Computed values

LDA gives the (100) surface of CsCNS [Pnma] (12.3 Å film) an IP of 5.51 eV.
revPBE+D3(BJ) predicts that a nanosheet of trigonal ordered GaTe₀.₅Se₀.₅ [P3m1] (number of layers: 4) has an IP of 4.46 eV.
r2SCAN gives a sheet of r-BN [R3m] (3 layers) (remark: doubtful) an IP of 6.11 eV.
PBE gives a nanosheet of trigonal MoSeS [P3̄m1] (1-layer slab) (remark: doubtful) an IP of 5.24 eV.
revPBE gives a nanosheet of Al₃Ga₂InTe₆ (remark: doubtful) an IP of 5.08 eV.
PBE predicts that the (112̄0) surface plane of rhombohedral AlInCdO₄ [R3m] (6.7 Å slab) has an IP of 6.05 eV.
PBE predicts that the (100) surface plane of tetragonal SnCO₄ [I4̄] (4.8 Å slab) has an IP of 7.73 eV.
PBEsol gives the (110) surface of zinc-blende ZnS [F-43m] (7.6 Å film) an IP of 6.05 eV. Measurements on it find an ionisation energy of 7.5 eV ((110) face, photoemission).
LDA gives the (110) surface plane of orthorhombic SiO₂ [C222₁] (13.1 Å slab) an IP of 7.15 eV. As measured, SiO2 (amorphous) has an ionisation energy of 9.4 eV.
HSE06@PBE gives a (110) film of InAs (about 13 Å thick) an IP of 5.19 eV.
PBE0@PBE gives a nanosheet of ε-GaSe (number of layers: 2) an IP of 6.18 eV. Experimentally, GaSe (P-6m2) has an ionisation energy of 5.4 eV (ultraviolet photoemission in ultrahigh vacuum).
LDA predicts that the (010) surface of Ga2AlPAs2 [Imm2] (18.0 Å film) has an IP of 5.24 eV.